Simulation summary

According to rVV10, Ga1 In1 O3 (space group Cmc21) (+1.5% uniaxial strain along [100]) (remark: without LO-TO splitting) has a highest zone-center phonon of 660 cm⁻¹.
According to r2SCAN+D3(BJ)-ATM, As3 Hf1 La1 Zn1 (space group P21/m) has a formation energy of -1.11 eV per atom.
At the EV93 level, alpha-TiCr2 shows a density of states within about 0.2 eV of the Fermi level of 0.521 states/eV per atom.
According to HISS, Au3 In2 Ni1 (space group P-3m1) has a calculated band gap of 0.00 eV.
According to DFT-HSE06, ZrRu3B (space group Pm-3m) (on the lattice of TaRu3B) has a density of states within about 0.2 eV of the Fermi level of 0.276 states/eV per atom.
According to SOGGA, P6 Re2 V3 W1 (space group P-31m) has a density of states within about 0.4 eV of the Fermi level of 0.451 states/eV per atom and an energy of mixing from VWP2 and VReP2 in the P-3m1 structure of -9.520 meV/atom.
At the SevenNet-l3i5 (machine-learned potential) level, Ga2 Ni4 Ti1 Y1 (space group P-6m2) shows a lowest optical phonon at the zone centre (negative if imaginary) of 68.52 cm⁻¹.
At the DFT-PBEsol level, Ga2Al2PAs3 (space group R3m) shows a lowest optical phonon at the zone centre (negative if imaginary) of 54.04 cm⁻¹.
Measurements on unstrained CuMoO4 (P-1) find a volume of 11.13 Å³/atom (diffraction). At the DFT-r2SCAN level, CuMoO4-III (space group P-1) (-3% biaxial strain in the (010) plane) (remark: not the ground state) shows a volume of 10.8 Å³ per atom.
At the r2SCAN+rVV10 level, S6 W1 Zr2 (space group C2/m) shows a volume of 21.0 Å³ per atom.
According to mBEEF, Ga1 Sc1 Si1 Zn1 (space group Pmmm) (on the lattice of ScZnGaAl) (remark: doubtful) has a mean Fermi velocity of 6.395 10⁵ m/s.
According to DFT-PBEsol, Zn5S2SeTe2 (space group Cm) (-2% biaxial strain in the (001) plane) has a volume of 22.6 Å³ per atom.